Relaxed structures from a DFT study of interstitial O in CdS (P63mc)

They can include metastable forms and reference structures, such as a clean host or a free molecule. Learned potentials proposed many of the starting structures, and made any amorphous part.

A periodic cell (Cd24OS24), relaxed in r2SCAN+rVV10 with forces of up to 0.51 eV/Å left:
49
Lattice="8.2872 0 -6.7361 -4.1436 7.1769 -6.7361 4.1436 7.1769 6.7361" pbc="T T T"
O 2.853 6.41 -10.286
Cd 4.37 4.838 -9.984
Cd 2.247 8.57 -9.964
S 6.24 8.391 -7.564
S 4.219 4.741 -7.479
S 2.089 8.409 -7.474
Cd 2.134 5.979 -6.797
Cd 4.231 2.33 -6.675
Cd -2.017 6.007 -6.743
Cd 6.267 6.005 -6.719
Cd 4.185 9.584 -6.689
S 5.664 13.238 -4.52
S 8.397 2.459 -4.269
S -1.938 6.032 -4.218
S 2.127 5.974 -4.243
S 6.25 6.042 -4.192
S 4.148 9.488 -4.17
S 0.035 9.601 -4.191
S 8.3 9.692 -4.207
S 4.254 2.401 -4.15
Cd 2.172 1.176 -3.398
Cd 0.089 4.776 -3.388
Cd 4.192 4.806 -3.388
Cd 8.308 4.825 -3.418
Cd 2.061 8.33 -3.363
Cd -2.023 8.407 -3.363
Cd 6.285 8.425 -3.339
Cd 3.99 11.833 -3.311
S 2.113 1.202 -0.86
S 0.026 4.796 -0.853
S 8.263 4.751 -0.894
S 10.406 8.375 -0.908
S 0.08 11.97 -0.871
S 4.151 4.8 -0.849
S 2.091 8.388 -0.826
S 6.277 8.383 -0.81
S 4.181 11.95 -0.82
Cd 10.395 5.932 -0.208
Cd 0.028 2.388 -0.069
Cd 4.141 2.425 0.015
Cd 2.087 5.99 -0.017
Cd 6.23 5.977 -0.029
Cd 0.02 9.595 -0.01
Cd 4.185 9.553 -0.003
S 6.175 5.98 2.501
S 2.072 6.051 2.517
S 4.228 9.569 2.527
Cd 4.115 4.822 3.331
Cd 2.095 8.462 3.302

A periodic cell (Cd24OS24, charge +2, atomic moments summing to 1.4 μB), relaxed in r2SCAN+rVV10 with forces of up to 0.15 eV/Å left:
49
Lattice="8.2872 0 -6.7361 -4.1436 7.1769 -6.7361 4.1436 7.1769 6.7361" pbc="T T T"
O 5.771 5.702 -10.22
Cd 6.234 8.929 -9.949
S 2.036 8.396 -7.552
S 6.151 8.382 -7.557
S 4.012 4.719 -7.509
Cd 6.09 5.953 -6.892
Cd 8.208 2.418 -6.736
Cd 2.004 6.027 -6.734
Cd 8.239 9.539 -6.716
Cd 4.083 9.6 -6.707
S -1.531 6.343 -4.436
S 6.196 6.002 -4.346
S 0.062 9.647 -4.269
S 4.101 2.415 -4.153
S 8.231 2.416 -4.216
S 2.105 6.076 -4.208
S 8.274 9.532 -4.208
S 4.16 9.612 -4.184
S 6.174 13.233 -4.25
Cd 4.198 4.822 -3.414
Cd 8.205 4.844 -3.402
Cd 6.185 8.318 -3.388
Cd 4.116 12.008 -3.422
Cd 6.183 1.233 -3.331
Cd 2.091 8.45 -3.322
Cd 10.334 8.385 -3.325
Cd 0.435 4.575 -3.188
Cd 7.874 11.756 -3.237
S 8.193 4.78 -0.871
S 4.063 4.85 -0.885
S 6.175 8.352 -0.859
S 4.108 11.973 -0.853
S 2.019 1.259 -0.83
S -0.037 4.819 -0.793
S 2.02 8.398 -0.817
S 10.309 8.396 -0.816
S -0.124 11.932 -0.814
Cd 1.97 13.157 -0.41
Cd 4.128 2.473 -0.089
Cd 10.228 6.003 -0.052
Cd 4.123 9.56 -0.061
Cd 2.037 6.03 0.047
Cd 6.144 5.976 0.004
Cd 8.219 9.501 0.06
S 6.175 6.017 2.546
S 4.08 9.587 2.488
S 2.028 6.002 2.567
Cd 6.169 8.401 3.341
Cd 4.104 4.856 3.367

A periodic cell (Cd24OS24, charge +1, atomic moments summing to 0.7 μB), relaxed in r2SCAN+rVV10 with forces of up to 0.45 eV/Å left:
49
Lattice="8.2872 0 -6.7361 -4.1436 7.1769 -6.7361 4.1436 7.1769 6.7361" pbc="T T T"
O 5.64 5.661 -10.058
S 2.029 8.392 -7.571
S 6.159 8.402 -7.586
S 3.989 4.709 -7.492
Cd 6.089 5.963 -6.931
Cd 8.235 2.405 -6.743
Cd 1.981 6.016 -6.741
Cd 4.085 9.599 -6.741
Cd 8.236 9.564 -6.741
S 6.204 5.989 -4.358
S -1.641 6.326 -4.32
S 0.097 9.716 -4.276
S 6.141 13.214 -4.257
S 4.129 2.407 -4.164
S 8.275 2.415 -4.215
S 2.132 6.085 -4.217
S 8.242 9.503 -4.224
S 4.154 9.612 -4.216
Cd 2.043 1.241 -3.372
Cd 6.215 1.218 -3.352
Cd 4.2 4.815 -3.418
Cd 8.232 4.837 -3.415
Cd 6.162 8.307 -3.394
Cd 4.084 12 -3.409
Cd 10.341 8.416 -3.342
Cd 2.085 8.461 -3.343
Cd -1.983 8.786 -3.299
Cd 0.34 4.691 -3.249
Cd 7.839 11.73 -3.237
S 4.077 4.834 -0.889
S 8.213 4.793 -0.881
S 6.157 8.357 -0.863
S 4.1 11.967 -0.871
S 2.028 1.221 -0.828
S -0.032 4.812 -0.806
S 2.023 8.398 -0.827
S 10.313 8.397 -0.823
S -0.072 11.962 -0.818
Cd 4.109 2.451 -0.082
Cd 10.27 5.992 -0.06
Cd 2.009 13.146 -0.141
Cd 2.042 6.022 0.029
Cd 6.153 5.977 -0.018
Cd 4.111 9.579 -0.041
Cd 8.214 9.497 0.051
S 6.188 6.052 2.512
S 4.106 9.619 2.508
S 2.043 6.028 2.553
Cd 4.133 4.895 3.377

A periodic cell (Cd24OS24, charge +2, net moment 2 μB), relaxed in HSE06 with forces of up to 0.37 eV/Å left:
49
Lattice="8.2872 0 -6.7361 -4.1436 7.1769 -6.7361 4.1436 7.1769 6.7361" pbc="T T T"
O 5.824 5.743 -10.378
Cd 6.169 9.048 -9.896
S 4.049 4.763 -7.503
S 2.033 8.396 -7.545
S 6.16 8.407 -7.529
Cd 6.132 5.979 -6.825
Cd 8.201 2.397 -6.717
Cd 2.019 6.03 -6.731
Cd 8.262 9.544 -6.701
Cd 4.077 9.61 -6.702
S -1.486 6.382 -4.574
S 6.167 6.028 -4.289
S 4.115 2.431 -4.175
S 8.188 2.465 -4.197
S 2.066 6.057 -4.198
S 8.263 9.542 -4.19
S 0.015 9.59 -4.246
S 4.123 9.585 -4.185
S 6.163 13.219 -4.225
Cd 4.175 4.83 -3.387
Cd 8.191 4.876 -3.375
Cd 6.174 8.355 -3.366
Cd 4.126 11.971 -3.41
Cd 6.16 1.226 -3.32
Cd 2.082 8.436 -3.307
Cd 10.327 8.381 -3.313
Cd 7.846 11.751 -3.201
Cd 0.519 4.478 -3.14
S 4.076 4.819 -0.854
S -0.142 11.917 -0.872
S 2.012 1.258 -0.841
S -0.028 4.8 -0.776
S 8.213 4.797 -0.846
S 2.029 8.391 -0.801
S 6.169 8.368 -0.837
S 10.301 8.394 -0.802
S 4.127 11.958 -0.838
Cd 1.964 13.147 -0.732
Cd 4.119 2.445 -0.065
Cd 2.046 6.02 0.046
Cd 6.15 5.984 -0.007
Cd 10.253 6.007 -0.029
Cd 8.219 9.534 0.044
Cd 4.114 9.553 -0.028
S 4.107 9.538 2.519
S 2.009 6.013 2.555
S 6.184 5.984 2.558
Cd 4.083 4.826 3.308
Cd 6.211 8.382 3.321

A periodic cell (Cd24OS24, charge +2, net moment 2 μB), relaxed in DD-RSH-CAM:
49
Lattice="8.2872 0 -6.7361 -4.1436 7.1769 -6.7361 4.1436 7.1769 6.7361" pbc="T T T"
O 5.849 5.76 -10.42
Cd 6.163 9.055 -9.874
S 4.051 4.764 -7.506
S 2.026 8.391 -7.539
S 6.161 8.412 -7.516
Cd 6.136 5.982 -6.825
Cd 8.212 2.386 -6.708
Cd 2.015 6.025 -6.721
Cd 4.07 9.604 -6.69
Cd 8.266 9.555 -6.693
S -1.482 6.389 -4.6
S 6.167 6.037 -4.289
S 0.003 9.575 -4.254
S 4.11 2.441 -4.164
S 8.185 2.46 -4.188
S 2.063 6.048 -4.19
S 4.123 9.582 -4.173
S 8.268 9.553 -4.181
S 6.18 13.226 -4.237
Cd 4.172 4.844 -3.38
Cd 8.177 4.876 -3.368
Cd 6.18 8.364 -3.356
Cd 4.156 11.965 -3.417
Cd 6.154 1.226 -3.313
Cd 2.066 8.427 -3.305
Cd 10.328 8.378 -3.307
Cd 7.87 11.769 -3.206
Cd 0.518 4.469 -3.128
S 2.009 1.247 -0.858
S -0.146 11.909 -0.891
S 4.128 11.967 -0.853
S -0.03 4.794 -0.769
S 4.079 4.823 -0.843
S 8.207 4.791 -0.833
S 2.025 8.39 -0.801
S 6.173 8.367 -0.822
S 10.304 8.394 -0.798
Cd 1.961 13.136 -0.805
Cd 4.108 2.436 -0.069
Cd 2.042 6.019 0.049
Cd 6.152 5.985 0.018
Cd 10.262 6.003 -0.038
Cd 8.223 9.54 0.05
Cd 4.11 9.567 -0.039
S 4.093 9.543 2.504
S 2.003 6.006 2.564
S 6.19 5.981 2.592
Cd 4.072 4.802 3.282
Cd 6.201 8.396 3.307
